Simulation summary

Within GFN1-xTB (tight binding), rhombohedral Bi<sub>2</sub>Te<sub>3</sub> (dibismuth tritelluride) (#166) is found to have a bulk modulus of 63 GPa. Experimentally, it has a bulk modulus of 37.4 GPa (at room temperature). trigonal CuBe<sub>2</sub>As<sub>2</sub> (#164) was studied in LDA, where its bulk modulus equals 102 GPa. Within PET-OMat-S+D3(BJ) (machine-learned potential), monoclinic TaNb<sub>2</sub>Bi<sub>3</sub> (#8) is found to have a bulk modulus of 125 GPa. tetragonal SiZr<sub>2</sub>TiO<sub>8</sub> (#82) was studied in SevenNet-0 (machine-learned potential), where its bulk modulus equals 197 GPa. cubic strontium titanium trioxide was studied in PBE, where its bulk modulus equals 169 GPa. As measured, it has a bulk modulus of 174 GPa (perovskite, isotropic aggregate). monoclinic Sn<sub>5</sub>Ge<sub>5</sub>Si<sub>6</sub> (#8) was studied in PET-OMat-S (machine-learned potential), where its bulk modulus equals 54 GPa. Within PET-OMat-S (machine-learned potential), trigonal WVC<sub>2</sub> (#156) is found to have a bulk modulus of 216 GPa. zinc-blende gallium(III) antimonide (#216) was studied in LDA, where its bulk modulus equals 56 GPa. Measurements on it find a bulk modulus of 56 GPa (polycrystal, 298 K).